Simulation summary

* MnAl2SnN4 [I-4]: r²SCAN average volume per atom 12 Å3/atom
* ReIr [Pmma]: r²SCAN average volume per atom 14 Å3/atom
* Y4GeS4 [C2/m]: r²SCAN average volume per atom 25 Å3/atom
* LaSCl [F-43m]: r2SCAN+rVV10 average volume per atom 26 Å3/atom [measured: LaSCl (Pbcm): volume = 28.01 Å³/atom (diffraction)]
* MgNi14In4SbN4 [P21/m]: revTPSS average volume per atom 12 Å3/atom
* Hf12O23 [P1]: r²SCAN average volume per atom 14 Å3/atom
* Rb2GeBr4 [Pnma]: r²SCAN average volume per atom 37 Å3/atom
* YRhAsO [P4/nmm]: GGA-PBEsol average volume per atom 16 Å3/atom
* Ru2TaO6 [Cmmm]: r²SCAN average volume per atom 11 Å3/atom
* SiC [P42/mnm]: HSE average volume per atom 11 Å3/atom [measured: SiC (R3m): volume = 10.34 Å³/atom (diffraction)]
* ordered Hg0.5Cd0.5Te0.2S0.8 [Pmc21]: r2SCAN+rVV10 average volume per atom 27 Å3/atom
* MoSn15Ge32Si16 [P-4]: r²SCAN average volume per atom 25 Å3/atom
* Ni2Sc2O7 [Fd-3m]: r2SCAN+U average volume per atom 10 Å3/atom
* Zr2MoBCN [Cmcm]: r²SCAN average volume per atom 12 Å3/atom
* KTi3Si3As3 [Fmmm]: r²SCAN average volume per atom 20 Å3/atom
* CaN7 [R-3m]: r²SCAN average volume per atom 21 Å3/atom